hexagonal HfTiBS in P6₃mc
functional: r2SCAN
ab-plane electron-phonon resistivity at 300 K: 18.84 micro-ohm cm
e-ph resistivity at 300 K (I ∥ c): 120.0 micro-ohm cm
electron-phonon coupling constant λ: 0.350
electronic MFP λe (T = 300 K): 5.720 nm

cubic W₆IrAl in Pm-3
functional: r2SCAN
density of electronic states g(E) within roughly 0.2 eV on either side of the Fermi level: 0.811 states/eV per atom

tetragonal Y₄ZnAl₃ in P4/mmm
functional: HISS
density of electronic states g(E) within roughly 0.2 eV on either side of the Fermi level: 0.341 states/eV per atom

cubic PtCu₃ in Pm-3m, ε_biax = -1.2% in the (001) plane
functional: r2SCAN
remark: without LO-TO splitting
maximum zone-center phonon frequency (no LO-TO splitting): 241 cm⁻¹

tetragonal CuHg₂GaS₄ in I-4
functional: PET-OMAD-S (machine-learned potential)
formation energy from the elements: -0.4 eV atom⁻¹

trigonal CsRb₂At₃ in P-3m1
functional: rSCAN
harmonic mean of the directional hole effective masses: 1.043 m₀

Y2ScInN4 in I4/mmm
functional: LDA
harmonic mean of the directional hole effective masses: 0.273 m₀

tetragonal CoNiGa₂ in P4/mmm
functional: PBEsol+SOC
density of electronic states g(E) within roughly 0.4 eV on either side of the Fermi level: 0.570 states/eV per atom
largest local magnetic moment (spin contribution): 0.613 μ_B
maximum absolute local orbital moment: 0.031 μ_B

h-MgO in P63/mmc, at 4 GPa
functional: PBEsol
lowest q = 0 optical phonon frequency ν_opt (minus sign if imaginary): 293.8 cm⁻¹
orientation-averaged phonon thermal conductivity at 300 K: 85.44 W/(m·K)
in-plane (⊥ c) lattice thermal conductivity at 300 K: 60.76 W/(m·K)
c-axis lattice thermal conductivity at 300 K: 134.8 W/(m·K)
mean κ_lat of the monoisotopic crystal at T = 300 K: 92.62 W/(m·K)
observed: MgO (Fm-3m) at ambient pressure: thermal conductivity = 40 W/(m K) (ceramic, 293 K, dense), thermal conductivity = 60 W/(m K) (295 K), thermal conductivity = 38 W/(m K) (ceramic, 298 K)

orthorhombic Ba₄SeTe₃ in Cmmm, (001)-plane biaxial strain: +1.6%, cell clamped out of plane
functional: HSE06
theoretical minimum direct band gap: 2.412 eV

monoclinic ScBiSe₃ in P2₁/m
functional: PBEsol
average volume per atom: 27 Å3/atom

tetragonal ZrAgGa in I4mm
functional: r2SCAN
average volume per atom: 18 Å3/atom

Hf2ZrMoSe8 in C2/m
functional: r2SCAN+rVV10
remark: not the ground state
ρ_calc: 6.674 g cm⁻³
average distance from each atom to its closest neighbor: 2.631 Å
cell parameter a: 12.37 Å
lattice parameter b: 7.377 Å
c-axis lattice parameter: 8.905 Å
conventional unit cell angle β: 133.9 °

trigonal ZrV₂S₄Se₂ in P-3m1, (0001)-plane biaxial strain: -2.25%, cell clamped out of plane
functional: r2SCAN+rVV10
lowest q = 0 optical phonon frequency ν_opt (minus sign if imaginary): 30.78 cm⁻¹

BaPt4In in F-43m
functional: PBEsol
density of electronic states g(E) within roughly 0.2 eV on either side of the Fermi level: 0.308 states/eV per atom
Voigt–Reuss–Hill shear modulus: 46.82 GPa
isotropic Young's modulus in the Voigt–Reuss–Hill (VRH) scheme: 127.0 GPa
elastic stiffness c11: 201.0 GPa
elastic stiffness c12: 119.4 GPa
elastic stiffness c44: 51.32 GPa

NaCl-type SrO, (110)-plane biaxial strain: +2.4%, cell clamped out of plane
functional: HSE06
theoretical band gap Eg: 4.7 eV
observed: unstrained SrO (Fm-3m): band gap = 5.8 eV

tetragonal NbPt in P4/mmm
functional: r2SCAN+SOC
average volume per atom: 16 Å3/atom

RbAgPtF6 in P312
functional: rev-vdW-DF2
average volume per atom: 20 Å3/atom

trigonal InSiTe₃ in P-31m, ε_biax = +1.6% in the (0001) plane
functional: LDA
average volume per atom: 30 Å3/atom

Hf2ZrTiS4Se4 in C2/m
functional: CAM-B3LYP
theoretical band gap Eg: 3.4 eV

trigonal Ba₂CaBi₂ in P-3m1
functional: PBEsol
formation energy from the elements: -0.9 eV atom⁻¹

BaCdAgGe2 in I-4m2
functional: PBEsol
resistivity–mean free path product in the basal plane: 20.58 10⁻¹⁶ Ω m²
ρ0λ along c: 19.47 10⁻¹⁶ Ω m²
Voigt-Reuss-Hill Poisson ratio ν_VRH: 0.253
longitudinal sound speed in the polycrystalline material: 3.865 km s⁻¹
vt (polycrystal): 2.222 km s⁻¹
Debye temperature (elastic): 258.2 K

Ta2Nb2CN in P3m1, +2% biaxial strain in the (0001) plane, other dimensions held
functional: HSE06
density of electronic states g(E) within roughly 0.2 eV on either side of the Fermi level: 0.329 states/eV per atom
total energy per atom referenced to zero strain: 20.21 meV/atom
avg. in-plane stress (+ = tension): 11.18 GPa

Ti6Ga2N in I4/mmm
functional: r2SCAN
average volume per atom: 15 Å3/atom

ZrZn2 in P63/mmc
functional: r2SCAN+SOC
average volume per atom: 17 Å3/atom
observed: ZrZn2 (Fd-3m): volume = 16.86 Å³/atom (diffraction)

La2CuNiSb2 in P-6m2
functional: HISS+SOC
density of electronic states g(E) within roughly 0.2 eV on either side of the Fermi level: 0.674 states/eV per atom

rhombohedral In₂Al₅P₃As₄ in R3m, ε_[0001] = -1.5%, uniaxial
functional: MACE-MPA-0+D3(BJ) (machine-learned potential)
average volume per atom: 23 Å3/atom

rhombohedral MgSe in R3m, ε_[1-100] = +2%, uniaxial
functional: PBEsol
total energy per atom referenced to zero strain: 1.364 meV/atom
tension-positive uniaxial stress: 0.853 GPa

W8Al3C in P422
functional: PBEsol
density of electronic states g(E) within roughly 0.4 eV on either side of the Fermi level: 0.629 states/eV per atom
Voigt–Reuss–Hill shear modulus: 109.3 GPa
isotropic Young's modulus in the Voigt–Reuss–Hill (VRH) scheme: 287.8 GPa
Γ-point frequency of the computational cell's topmost phonon branch: 579.5 cm⁻¹
Voigt-Reuss-Hill Poisson ratio ν_VRH: 0.316
longitudinal sound speed in the polycrystalline material: 5.170 km s⁻¹

orthorhombic YTaN₂O in Fmm2
functional: HSE06
theoretical minimum direct band gap: 2.890 eV
observed: YTaN2O (alloy, Pnma): band gap = 2.1 eV (diffuse reflectance)

rhombohedral Sc₃In₃GaN₇ in R3m, ε_biax = +0.5% in the (0001) plane
functional: r2SCAN
static k value: 55

orthorhombic Sc₃Ir₂Ag in Cmmm
functional: PBEsol
formation energy from the elements: -0.8 eV atom⁻¹